| Formula | Symmetry | experimental value | Theory | Remark | Highest phonon wavenumber at q = 0 (without LO–TO splitting) [cm-1] |
|---|---|---|---|---|---|
| KB₂F₇ | Pc | - | r2SCAN+rVV10 | without LO-TO splitting | 1310 |
| PbLaCuS3 | Cmcm | - | r2SCAN+rVV10 | without LO-TO splitting | 292 |
| Ba₂Ge₂TeO₉ | I222 | - | r2SCAN | without LO-TO splitting | 731 |
| In6WO12 | R-3 | - | r2SCAN | without LO-TO splitting | 819 |
| MoIn₆O₁₂ | R3̄ | - | r2SCAN | without LO-TO splitting | 782 |
| TaTe₂O₆Cl | R3̄m | - | r2SCAN+rVV10 | without LO-TO splitting | 1033 |
| PdTh₂RbAs₃ | P6̄m2 | - | r2SCAN+rVV10 | without LO-TO splitting | 209 |
| anglesite (PbSO₄) | Pnma | highest zone-centre phonon 1157 cm⁻¹ (Raman) | HSE06 | without LO-TO splitting | 1241 |
| SnBaNa₂S₄ | I4̄2m | - | r2SCAN | without LO-TO splitting | 346 |
| Zn₃Ge₂Te₅ | P3m1 | - | r2SCAN+rVV10 | without LO-TO splitting | 199 |
| GaBe₂LiS₄ | I4̄2m | - | r2SCAN | without LO-TO splitting | 564 |
| RhTaO4 | P-421m | - | r2SCAN+rVV10 | without LO-TO splitting | 851 |
| CuNa₂As | Cmcm | - | r2SCAN+rVV10 | without LO-TO splitting | 300 |
| BiTeCl | Pnma | - | r2SCAN+rVV10 | without LO-TO splitting | 203 |
| ordered InI₀.₅Br₀.₅ | Amm2 | - | r2SCAN+rVV10 | without LO-TO splitting | 97 |
| Ta₂O₅ | C2/c | - | r2SCAN | without LO-TO splitting | 997 |
| VCaLiO₄ | Imma | - | r2SCAN | without LO-TO splitting | 856 |
| HgNb2O6 | C2/m | - | r2SCAN+D4 | without LO-TO splitting | 870 |
| ZrBr₂Cl₂ | Cmmm | - | r2SCAN+rVV10 | without LO-TO splitting | 368 |
| HgBi₂Se₂Cl₄ | Pnnm | - | r2SCAN | without LO-TO splitting | 259 |
| TiTl₂S₃ | P2₁/m | - | r2SCAN | without LO-TO splitting | 336 |
| TlBa₂NaPo₄ | I4̄2m | - | r2SCAN+rVV10 | without LO-TO splitting | 134 |
| NaBeBO3 | P63/m | - | r2SCAN | without LO-TO splitting | 1269 |
| orthorhombic Sr₂Si | Pnma | - | r2SCAN | without LO-TO splitting | 235 |
| NbO₂F | P6̄m2 | - | PBEsol | without LO-TO splitting | 873 |
| Mg5ScAl7Si5N18 | P1 | - | r2SCAN | without LO-TO splitting | 1018 |
| Cs₂GeO₃ | Cmcm | - | r2SCAN+rVV10 | without LO-TO splitting | 842 |
| Li2BaSrF6 | Fm-3m | - | r2SCAN | without LO-TO splitting | 464 |
| ZnBaB₂O₅ | C2 | - | r2SCAN | without LO-TO splitting | 1349 |
| ScPrO₃ | Pnma | - | LDA | without LO-TO splitting | 682 |
| K₂TeSe₂ | Immm | - | r2SCAN | without LO-TO splitting | 163 |
| Ruddlesden-Popper Ba2PbO4 | I4/mmm | - | r2SCAN | without LO-TO splitting | 557 |